orcelite (Ni5As2): calculated and measured properties

Volume: calculated: r²SCAN 11.67 Å³/atom | expt.: 11.98 Å³/atom (diffraction); 12.02 Å³/atom (diffraction)
Formation energy: calculated: r²SCAN -0.215 eV/atom | expt.: -251.1 kJ/mol, or -0.37178 eV/atom (formation enthalpy, single crystal, 298.15 K)